DFT results

[DFT-r2SCAN] ZrTiH2 (zirconium titanium hydride) (space group Pmmm), Hf replacing Ti (HfTi), on 1 of 8 sublattice sites: substitution energy = -0.10 eV
[DFT-r2SCAN] rock-salt HfN (space group Fm-3m): density of states within about 0.4 eV of the Fermi energy = 0.301 states/eV per atom, VRH shear modulus G = 166.5 GPa, isotropic Young's modulus in the Voigt–Reuss–Hill (VRH) scheme = 417.8 GPa, elastic constant C11 = 612.3 GPa, elastic constant C12 = 119.4 GPa, elastic constant C44 = 127.4 GPa [measured: shear modulus = 202 GPa (cubic), Young's modulus = 464 GPa (NaCl type), C11 = 679 GPa (rock salt), C12 = 119 GPa (295 K, neutron scattering), C44 = 150 GPa (rock salt)]
[DFT-PBEsol] Zn4SnSiO8 (space group I-4), neutral Cu interstitial (Cu_i), periodic cell with 28 atoms: maximum atomic displacement in the host lattice = 1.377 Å
[DFT-PBE] Zn4Cd4S4Se3Te (space group Pm): average distance between Cd and its 4 nearest neighbours = 2.631 Å, average distance between Zn and its 4 nearest neighbours = 2.471 Å
[PBE+D3] zinc-blende GaP (space group F-43m), (110) surface, 9.6 Å film: E_vac − E_VBM = 5.31 eV [measured: ionisation energy = 6.01 eV ((110) face)]
[DFT-PBE] GeO2, (001) film, about 9 Å thick, with Se for the outermost O: density of states within about 0.2 eV of the Fermi energy = 0.362 states/eV per atom
[DFT-PBE] AgRu (space group P-6m2), (11-20) surface, 5.4 Å film: surface energy σ = 1.15 J/m2
[DFT-PBEsol] GaAl5As6 (gallium aluminum arsenide) (space group Pmm2), neutral Al vacancy (VAl) (site 2 of 3), 24-atom cell, chemical potentials of the pure elements: formation energy = 3.76 eV
[r²SCAN+D3(BJ)] NbWSe4 (space group Cm): formation energy per atom = -0.79 eV atom⁻¹
[r²SCAN+SOC] Tl2WCl6 (space group Fm-3m), neutral W-on-Tl antisite, 36-atom cell: density of states within about 0.4 eV of the Fermi energy = 0.687 states/eV per atom
[MACE-MPA-0 (machine-learned potential)] Na4BiSb3Se8 (space group R-3m): formation energy per atom = -0.67 eV atom⁻¹
[PBE+D4] Bi2TeSe2 (space group C2/m), 2D sheet, 1-layer slab: E_vac − E_CBM = 4.67 eV
[DFT (LDA)] Li-Ag compound LiAg (space group R-3m): volume = 14.2 Å³/atom [measured: LiAg (Pm-3m): volume = 15.90 Å³/atom (diffraction)]
[PET-OMat-S (machine-learned potential)] Ti-Ta-Al compound TiTaAl4 (space group Amm2), (010) surface plane, 7.8 Å thick film: surface energy σ = 1.75 J/m2
[DFT-PBEsol] Ti2SiGe (space group Pmmm), neutral Ti vacancy (site 2 of 2), 32-atom cell: density of states within about 0.4 eV of the Fermi energy = 0.667 states/eV per atom
[DFT-PBE] niobium carbide (space group I4/mmm), neutral native C interstitial (C_i), +1.6% biaxial strain in the (001) plane, 32-atom supercell: density of states within about 0.4 eV of the Fermi energy = 0.361 states/eV per atom
[DFT-PBE] K4ZnP2 (potassium zinc phosphide) (space group R-3m) (remark: doubtful): ⟨ε_∞⟩ = 4.682
[DFT-PBE] CsBiF6 (space group R-3), (11-20) surface, 8.2 Å film: E_vac − E_VBM = 9.60 eV
[AM05] CdGa2GeN4 (space group I-4), Ag replacing Cd (AgCd), (001)-oriented, in-plane biaxial strain of +1.5%, 1 of 4 sites doped (remark: doubtful: it includes the strain energy of another functional's geometry): substitution energy = 2.26 eV
[DFT-PBEsol] Ta5NbC6 (tantalum niobium carbide) (space group Pmmm) (remark: doubtful): density of states within about 0.4 eV of the Fermi energy = 0.312 states/eV per atom
[r²SCAN+rVV10] aluminum monoxycarbide (space group P-6m2), (11-20) surface plane, 8.6 Å thick film: E_vac − E_CBM = 2.66 eV
[DFT-PBE] beta-Ge3N4 (space group P63/m) (remark: doubtful: it includes the strain energy of another functional's geometry): formation energy per atom = -0.04 eV atom⁻¹ [measured: Ge3N4 (phase not stated): formation enthalpy = -15.7 kcal/mol (298 K)]
[DFT-PBEsol] Li-Mg compound LiMg7 (space group P-6m2), (11-20) surface plane, 6.3 Å thick film: work function φ = 3.35 eV
[DFT-PBE] PbFCl-type lanthanum oxychloride: ⟨ε_∞⟩ = 4.296, directionally averaged long-wavelength refractive index = 2.073, optical birefringence (extraordinary minus ordinary) = -0.062